* ordered Y2Sc0.5Al0.5N3 [C2/m]: AM05 average volume per atom 13.0 Å³ per atom
* Al3BP4 [P-4m2]: LDA calculated lowest direct bandgap 0.753 eV
* LaAl [Pm-3m]: GAM (remark: without LO-TO splitting) highest Γ-point phonon frequency 267 cm-1
* ordered Sr0.5Ca0.5Ag [P4/mmm]: PBEsol wavenumber of the lowest-lying optical phonon at the Brillouin zone centre (negative if imaginary) 66.45 cm-1, 300 K lattice-scattering resistivity in the basal plane 13.86 micro-ohm cm, e-ph resistivity at 300 K (I ∥ c) 13.99 micro-ohm cm, EPC constant λ 0.361, electron mean free path at 300 K 8.777 nm
* alpha-SrSiO3 [C2/c]: r2SCAN average volume per atom 14.9 Å³ per atom [measured: volume = 14.92 Å³/atom (293 K, diffraction)]
* RuLa [P6_3/mmc]: HSE06 Fermi velocity averaged over the Fermi surface 7.800 10⁵ m/s, G_VRH 26.32 GPa, VRH Young's modulus 72.07 GPa, single-crystal elastic constant C11 116.8 GPa, single-crystal elastic constant C12 74.35 GPa, single-crystal elastic constant C13 58.03 GPa
* ordered Ga0.5Al0.5Sb [R3m], at p = 1 GPa: PBEsol average volume per atom 28.3 Å³ per atom
* FeMn2Ti3 [P4/mmm]: r2SCAN (remark: doubtful) net magnetic moment μ 0.35 Bohr magnetons per atom
* Sr3MgO [Pm-3m]: AM05 wavenumber of the lowest-lying optical phonon at the Brillouin zone centre (negative if imaginary) 91.68 cm-1
* Al8YSc3 [P3m1]: PET-OMat-S (machine-learned potential) G_VRH 64.96 GPa, VRH Young's modulus 154.9 GPa, single-crystal elastic constant C11 176.1 GPa, single-crystal elastic constant C12 35.41 GPa, single-crystal elastic constant C13 43.30 GPa, single-crystal elastic constant C33 158.3 GPa
* ordered In0.75Ga0.25P0.75Sb0.25 [R3m], +1.5% uniaxial strain parallel to [1-100]: PBEsol (remark: without LO-TO splitting) highest Γ-point phonon frequency 344 cm-1
* InGe2SbSe5 [P3m1]: rVV10 (remark: without LO-TO splitting) highest Γ-point phonon frequency 212 cm-1
* InPt2Mg [I4/mmm], +1.5% equibiaxial strain in (001): LDA calculated energy gap 0.00 eV
* LuIn3C6N12 [R3]: r2SCAN formation energy -0.29 eV atom⁻¹
* Lu2SrSe4 [Fd-3m]: SOGGA calculated lowest direct bandgap 2.201 eV
* SnCdS3 [R-3]: LDA conduction-band effective mass 0.07 mₑ
* GaAgSe2 [Amm2]: N12 average volume per atom 22.8 Å³ per atom [measured: GaAgSe2 (I-42d): volume = 24.42 Å³/atom (diffraction)]
* Na2GeBrCl3 [Amm2]: PBEsol transverse wave speed c_T in a polycrystalline solid 1.862 km s⁻¹, Debye temperature from elastic constants 208.6 K
* Ta2PtPd [Cmmm]: PET-MAD-S 1.6 (machine-learned potential) (remark: without LO-TO splitting) highest Γ-point phonon frequency 201 cm-1
* MgTaNi2 [P4/mmm]: PBEsol Debye temperature from elastic constants 329.1 K
* V4N2AsSb [P-6m2]: r2SCAN average volume per atom 12.4 Å³ per atom
* ordered Ga0.2Al0.8N [I4/m]: PET-OMat-S+D3(BJ) (machine-learned potential) (remark: without LO-TO splitting) highest Γ-point phonon frequency 696 cm-1
* L12 Ni3Si, +1% uniaxial strain parallel to [110]: GFN1-xTB (tight binding) average volume per atom 12.7 Å³ per atom
* ordered Ta0.5Nb1.5CN [P3m1]: r2SCAN+SOC formation energy -0.82 eV atom⁻¹
* PbCa2Se3 [P-3m1]: PBEsol m_h* (harmonic average over directions) 0.316 mₑ, G_VRH 31.56 GPa, VRH Young's modulus 78.83 GPa, single-crystal elastic constant C11 89.67 GPa, single-crystal elastic constant C12 27.06 GPa
* Hf2Si [I4/mcm], -1% uniaxial strain parallel to [110]: r2SCAN+SOC density of states N(E) averaged over approximately E_F ± 0.2 eV 0.353 states/eV per atom, energy difference ΔE with respect to the unstrained lattice 1.441 meV/atom, uniaxial normal stress (compression negative) -2.490 GPa
* ordered In0.8Ga0.2P0.4Sb0.6 [R3m]: r2SCAN average volume per atom 30.0 Å³ per atom
* ScGe2InSe5 [P3m1]: r2SCAN+rVV10 formation energy -0.77 eV atom⁻¹
* Na3As [Pm-3m]: WC (remark: doubtful: the gap is so narrow that the bands may be inverted) m_h* (harmonic average over directions) 1.275 mₑ
* ordered Zr2Sn0.25Ge0.75 [I4mm]: HSE06 average volume per atom 20.7 Å³ per atom
* B2 AlFe: AM05 net magnetic moment μ 0.35 Bohr magnetons per atom
* InCuSc [F-43m]: HSE06 average volume per atom 20.6 Å³ per atom